First-principles data

HSE06+D3(BJ) run on Al₅GaP₃As₃ (space group P3m1), zinc-for-aluminum substitution (site 3 of 5), 1 of 20 replaced finished: calculated largest gap near E_F = 1.659 eV, calculated energy separation between the highest filled and lowest empty states = 0.000 eV
HSE06@PBE run on Ga2Al2GeO8 (space group C2/m), neutral Ge interstitial, 26-atom cell finished: calculated largest gap near E_F = 2.283 eV, calculated energy separation between the highest filled and lowest empty states = 2.283 eV
DFT (PBE) run on ZnMg₃O₄ (space group Pm3̄m), neutral zinc vacancy, supercell size: 32 atoms finished: calculated largest gap near E_F = 3.242 eV, calculated energy separation between the highest filled and lowest empty states = 0.000 eV
DFT (PBEsol) run on cubic BP, silicon-for-phosphorus substitution, 1 of 27 replaced (remark: doubtful: the moment doesn't fit the electron count, so bands are partly filled on this k-mesh) finished: calculated largest gap near E_F = 0.974 eV, calculated energy separation between the highest filled and lowest empty states = 0.000 eV [experiment: undoped BP (F-43m): band gap 2.0 eV (298 K)]
HSE06@PBE run on Zn₃MgO₄ (space group Pmm2) finished: calculated largest gap near E_F = 2.890 eV, calculated energy separation between the highest filled and lowest empty states = 2.890 eV [experiment: Mg0.25Zn0.75O (alloy, wurtzite, P63mc): band gap 3.8 eV (film, 300 K, optical absorption)]
HSE03 run on AlScO₃ (space group R3c) finished: calculated largest gap near E_F = 6.314 eV, calculated energy separation between the highest filled and lowest empty states = 6.314 eV
HSEsol run on rhombohedral BaTiO3 (space group R3m) finished: calculated largest gap near E_F = 4.041 eV, calculated energy separation between the highest filled and lowest empty states = 4.041 eV [experiment: BaTiO3 (tetragonal, P4mm): band gap 3.2 eV (approximate)]
DFT (PBEsol) run on AlGa₄As₅ (space group R3m), neutral gallium vacancy (site 3 of 4), supercell size: 30 atoms finished: calculated largest gap near E_F = 0.285 eV, calculated energy separation between the highest filled and lowest empty states = 0.000 eV [experiment: Al0.2Ga0.8As (alloy, F-43m): band gap 1.7 eV (film, host layers of quantum well solar cell)]
DFT (r2SCAN) run on rutile GeO2 (space group P42/mnm), neutral O vacancy, 24-atom cell finished: calculated largest gap near E_F = 1.771 eV, calculated energy separation between the highest filled and lowest empty states = 1.771 eV [experiment: undoped GeO2 (rutile, P42/mnm): band gap 4.68 eV]
hybrid DFT (HSE06) run on TiMg₂SiO₆ (space group Cm), neutral magnesium vacancy (6-fold site), supercell size: 30 atoms (remark: doubtful: the moment doesn't fit the electron count, so bands are partly filled on this k-mesh) finished: calculated largest gap near E_F = 2.103 eV, calculated energy separation between the highest filled and lowest empty states = 0.000 eV, net spin magnetic moment per cell = 1.75 μ_B, largest single-site spin moment (m_max) = 0.562 μ_B
revTPSS run on Zn₂Mg₅O₇ (space group C2/m), neutral oxygen vacancy (next to 4 Mg and 2 Zn), supercell size: 42 atoms finished: calculated largest gap near E_F = 2.475 eV, calculated energy separation between the highest filled and lowest empty states = 2.475 eV
LAK run on Zn₃S₂Se (space group P3m1) finished: calculated largest gap near E_F = 2.469 eV, calculated energy separation between the highest filled and lowest empty states = 2.469 eV